Calculated properties

B3 beryllium sulfide, -1% uniaxial deformation along [001] by PBEsol => average volume per atom 14 A^3/atom
Ag2B2SeTe3 (space group #5), +3% equibiaxial strain in (001) by PBEsol => average volume per atom 22 A^3/atom
HfZr5Rh4Cu2 (space group #107), +4.5% equibiaxial strain in (110) by PET-OMat-S (machine-learned potential) => average volume per atom 18 A^3/atom
Pb5ZnS6 (space group #164) by SevenNet-l3i5 (machine-learned potential) => average volume per atom 25 A^3/atom
TiIrPtNi (space group #47) by PBEsol => average volume per atom 13 A^3/atom
germanium diiodide (space group #166) by rVV10 => average volume per atom 37 A^3/atom [experiment: GeI2 (P-6m2): volume = 32.94 Å³/atom (diffraction)]
lanthanum polonide (space group #225) by r²SCAN => average volume per atom 37 A^3/atom
B4As3P (space group P-43m) by PBEsol => average volume per atom 13 A^3/atom